DFT results

HSE06 gives CrAs₂ (chromium diarsenide) [C2/m, No. 12] (+1.5% uniaxial deformation along [001]) a calculated band gap of 0.00 eV.

vdW-DF3-opt1 gives Sr2PdAl3 [P-6m2] a calculated band gap of 0.00 eV.

HSE06 gives Al₈P₇As [F-43m, No. 216] (same cell size and shape as Ga₈P₇As) a calculated band gap of 2.10 eV.

PBEsol+SOC gives Bi₂Sr₂Ba [P-3m1, No. 164] a calculated band gap of 0.51 eV.

GW (G0W0@PBE) gives Na2Ga2O2SSe [Pm] (+2% biaxial strain in the (001) plane) a calculated band gap of 3.97 eV.

HSE06+D3(BJ) gives Pt4S3Se5 [P3m1] (remark: doubtful: it relaxed to a cell whose proportions differ from the given one's by over 8%) a calculated band gap of 0.00 eV.

GGA-PBEsol gives MnP-type platinum monogermanide [Pnma, No. 62] (under biaxial strain of -1.5% in the (100) plane) a calculated band gap of 0.00 eV. Experimentally, unstrained PtGe (Pnma) has a band gap of 0 eV (a metal, no gap).

DD-r²SCANH predicts that Tl₂MgSiTe₄ [I-42m, No. 121] (+3% uniaxial deformation along [100], cell otherwise fixed) has a calculated band gap of 1.49 eV.

MGGAC predicts that AgRh₂Ru₃ [P3m1, No. 156] has a calculated band gap of 0.00 eV.

WC gives zinc-blende boron phosphide [F-43m, No. 216] (+2% uniaxial deformation along [110]) a calculated band gap of 0.91 eV. In the lab, unstrained BP (zinc blende, F-43m) shows a band gap of 2.0 eV.

HISS+SOC gives AuRh₃La₂ [R-3m, No. 166] (same cell size and shape as La₂Rh₃Ni) a calculated band gap of 0.00 eV.

HSE06 gives BaCaPtO3 [C2/m] a calculated band gap of 2.17 eV.

DD-RSH-CAM gives BiScSb₂Se₂Te₄ [Pm, No. 6] a calculated band gap of 0.92 eV.

evGW0@r²SCAN gives PtSr₂O₄ [Cmmm, No. 65] a calculated band gap of 3.17 eV.

HSE06@PBE predicts that Ca₃NSb [Pm-3m, No. 221] has a calculated band gap of 1.33 eV.

B3LYP gives In2BiSbS6 [Pmn21] a calculated band gap of 2.47 eV.

HSE06 gives NbAs [I41md] (-1% biaxial strain in the (110) plane) a calculated band gap of 0.00 eV. As measured, unstrained NbAs (I41md) has a band gap of 0 eV (a metal, no gap).

vdW-DF3-opt2 predicts that Hf3In3Al2 [P-62m] has a calculated band gap of 0.00 eV.

HISS+SOC gives Ga₄AgRu₂ [I4/mmm, No. 139] a calculated band gap of 0.00 eV.

r²SCAN+SOC predicts that AlGa₂La₄ [R-3m, No. 166] has a calculated band gap of 0.00 eV.

optB86b-vdW predicts that Mg4Zn2In [R-3m] has a calculated band gap of 0.00 eV.

r²SCAN gives Rh₂TiHf₃ [P4mm, No. 99] (under biaxial strain of -1.5% in the (001) plane) a calculated band gap of 0.00 eV.

HSE06 gives Zn₃MgO₄ [P-4m2, No. 115] a calculated band gap of 2.93 eV. Measurements on Mg0.25Zn0.75O (alloy, wurtzite, P63mc) find a band gap of 3.8 eV (film, 300 K, optical absorption).

optB88-vdW gives Hf2TiTe6 [R-3] a calculated band gap of 0.00 eV.